DFT results

According to r2SCAN+rVV10, a neutral V vacancy in Mn2V2O7 in P-1 (66-atom cell) has a calculated largest spacing between adjacent energy levels near the Fermi level of 0.275 eV and a calculated highest occupied to lowest unoccupied eigenvalue gap of 0.275 eV. As measured, undoped Mn2V2O7 (beta, monoclinic thortveitite-like, C2/m) has a band gap of 1.75 eV (powder, UV-vis diffuse reflectance). At the HSE06 level, arsenic incorporated on the cadmium sublattice in orthorhombic Cd2SnO4 (substitution level 1/8) shows a calculated largest spacing between adjacent energy levels near the Fermi level of 1.649 eV and a calculated highest occupied to lowest unoccupied eigenvalue gap of 0.000 eV. At the HSE06 level, rhombohedral GaAl3BAs5 in R3m shows a calculated largest spacing between adjacent energy levels near the Fermi level of 0.883 eV and a calculated highest occupied to lowest unoccupied eigenvalue gap of 0.883 eV. At the HSE06 level, selenium incorporated on the gallium sublattice in chalcopyrite CuGaS2 (with 25% selenium) shows a calculated largest spacing between adjacent energy levels near the Fermi level of 1.357 eV and a calculated highest occupied to lowest unoccupied eigenvalue gap of 0.000 eV. Measurements on CuGaS2 (I-42d) find a band gap of 2.53 eV (with an exciton binding energy of 29 meV added, extrapolated to 0 K, by photoluminescence, on a single crystal). At the PBEsol0 level, a neutral oxygen monovacancy (next to 1 Al) in trigonal CdAl2SnO6 in P-3m1 (30-atom host supercell) shows a calculated largest spacing between adjacent energy levels near the Fermi level of 2.149 eV and a calculated highest occupied to lowest unoccupied eigenvalue gap of 2.149 eV. According to mBJ, a neutral N vacancy in MgBe2N2 in P-3m1 (45-atom cell) has a calculated largest spacing between adjacent energy levels near the Fermi level of 2.871 eV and a calculated highest occupied to lowest unoccupied eigenvalue gap of 1.245 eV. According to HSE12s, a neutral cadmium monovacancy (next to 3 Se and 1 Te) in monoclinic MgCd4Se2Te3 in Cm (30-atom host supercell) (remark: doubtful: the moment doesn't fit the electron count, so bands are partly filled on this k-mesh) has a calculated largest spacing between adjacent energy levels near the Fermi level of 1.488 eV, a calculated highest occupied to lowest unoccupied eigenvalue gap of 0.000 eV, a net μ_spin per cell of 1 Bohr magnetons and a maximum spin magnetic moment on a single atom of 0.334 Bohr magnetons. According to DD-PBE0, orthorhombic RbGaH2 in Pnma has a calculated largest spacing between adjacent energy levels near the Fermi level of 2.565 eV and a calculated highest occupied to lowest unoccupied eigenvalue gap of 2.565 eV. According to HSE06, germanium incorporated on the phosphorus sublattice (next to 4 In) in orthorhombic In4AlP2As3 in Imm2 (substitution level 1/6) has a calculated largest spacing between adjacent energy levels near the Fermi level of 0.843 eV and a calculated highest occupied to lowest unoccupied eigenvalue gap of 0.000 eV. At the vdW-DF2 level, K substituting for Cs in CsLiCdTe2 in I-4m2 (1 in 9) shows a calculated largest spacing between adjacent energy levels near the Fermi level of 1.384 eV and a calculated highest occupied to lowest unoccupied eigenvalue gap of 1.384 eV. According to DD-RSH-CAM, gallium incorporated on the magnesium sublattice in CaIrO3-type MgGeO3 (substitution level 1/6) (remark: doubtful: the moment doesn't fit the electron count, so bands are partly filled on this k-mesh) has a calculated largest spacing between adjacent energy levels near the Fermi level of 3.555 eV, a calculated highest occupied to lowest unoccupied eigenvalue gap of 0.000 eV, a net μ_spin per cell of 0.750 Bohr magnetons and a maximum spin magnetic moment on a single atom of 0.398 Bohr magnetons. When undoped MgGeO3 (Pbca) is measured, the optical gap is 5.68 eV (polycrystal, 295 K, diffuse reflectance). According to DD-PBE0, aluminum incorporated on the phosphorus sublattice (site 2 of 2) in orthorhombic CdP2 in Pna2_1 (substitution level 1/16) has a calculated largest spacing between adjacent energy levels near the Fermi level of 0.976 eV and a calculated highest occupied to lowest unoccupied eigenvalue gap of 0.976 eV. When undoped CdP2 (P43212) is measured, the band gap is 2.06 eV (single crystal, 300 K). At the PBEsol level, antimony incorporated on the phosphorus sublattice (site 6 of 8) in orthorhombic BaP10 in Cmc2_1 (substitution level 1/60) shows a calculated largest spacing between adjacent energy levels near the Fermi level of 0.828 eV and a calculated highest occupied to lowest unoccupied eigenvalue gap of 0.828 eV. According to evGW0@r2SCAN, hexagonal YGaO3 in P63cm has a calculated largest spacing between adjacent energy levels near the Fermi level of 5.278 eV and a calculated highest occupied to lowest unoccupied eigenvalue gap of 5.278 eV. At the HSE06 level, a neutral silver-on-lithium antisite (site 2 of 2) in triclinic Li2AgMnCl6 in P1 (30-atom host supercell) shows a calculated largest spacing between adjacent energy levels near the Fermi level of 2.101 eV, a calculated highest occupied to lowest unoccupied eigenvalue gap of 0.714 eV, a net μ_spin per cell of 12 Bohr magnetons and a maximum spin magnetic moment on a single atom of 3.955 Bohr magnetons. According to DD-r2SCANH, triclinic CuZn3InS5 in P1 has a calculated largest spacing between adjacent energy levels near the Fermi level of 2.544 eV and a calculated highest occupied to lowest unoccupied eigenvalue gap of 2.544 eV.